{"formula": "antifluorite potassium telluride", "case": "+1.5% axial strain in the [001] direction", "xc": "DFT-LDA", "theoretical minimum direct band gap [eV]": 2.256}
{"formula": "SrPd₂Ga₃", "sg": "P6/mmm", "xc": "vdW-DF3-opt1", "electronic density of states near the Fermi level (within about 0.2 eV) [states/eV per atom]": 0.554}
{"formula": "In2TeS4", "sg": "C2/m", "xc": "RS-DDH+SOC", "theoretical band-gap energy [eV]": 1.86}
{"formula": "Hf2TaC2", "sg": "R-3m", "xc": "HSE", "lowest optical phonon frequency at Γ (imaginary shown as negative) [1/cm]": 56.83}
{"formula": "ordered Y₂Mg₀.₅Zn₀.₅", "sg": "P4/mmm", "xc": "DFT-LDA", "electronic density of states near the Fermi level (within about 0.2 eV) [states/eV per atom]": 1.377}
{"formula": "Al3BN4", "sg": "P-43m", "case": "+1% biaxial strain in the (110) plane", "xc": "PET-OMat-S (machine-learned potential)", "cell volume per atom [A^3/atom]": 9.5}
{"formula": "HRhS₂", "sg": "Pmn2₁", "xc": "r2SCAN+D3(BJ)", "hole effective mass (harmonic mean over directions) [m_0]": 0.885}
{"formula": "TiWMo2Si8", "sg": "Pmmm", "xc": "HSE", "formation energy from the elements [eV per atom]": -0.47}
{"formula": "lithium stannate", "sg": "Cmc2₁", "xc": "GGA-PBEsol", "K_0 [GPa]": 61}
{"formula": "magnesium germanium phosphide", "sg": "P4̄m2", "case": "-0.5% axial strain in the [100] direction", "xc": "PET-OMat-S (machine-learned potential)", "lowest optical phonon frequency at Γ (imaginary shown as negative) [1/cm]": 102.4}
{"formula": "V₄Ni", "sg": "C2/m", "xc": "r²SCAN", "mean Ni-site bond distance (CN = 14) [Å]": 2.708}
{"formula": "BaPdZn2", "sg": "R-3m", "case": "+3.6% biaxial strain in the (0001) plane", "xc": "HSE12s+SOC", "theoretical band-gap energy [eV]": 0.00}
{"formula": "L12 Mn3Ge", "sg": "Pm-3m", "case": "+1% biaxial strain in the (001) plane", "xc": "GGA-PBEsol", "electronic density of states near the Fermi level (within about 0.2 eV) [states/eV per atom]": 1.124, "mean Fermi velocity ⟨v_F⟩ [10⁵ m/s]": 1.885, "spin polarisation of the electronic states near the Fermi level [%]": 60.92, "maximum local spin moment [μB]": 1.700, "strain energy [meV/atom]": 0.751, "mean in-plane stress (negative in compression) [GPa]": 1.011, "experiment": "unstrained Mn3Ge (Pm-3m): ordered moment = 0.87 μB (powder, for Mn, saturation magnetisation per Mn)"}
{"formula": "Ca2Pb3O8", "sg": "C2/m", "xc": "r²SCAN", "cell volume per atom [A^3/atom]": 15.3}
{"formula": "NbNiCu₂", "sg": "P4mm", "xc": "DFT-LDA", "cell volume per atom [A^3/atom]": 12.3}
{"formula": "W₂O₂Cl₃F₃", "sg": "Pm", "xc": "rVV10", "K_0 [GPa]": 39}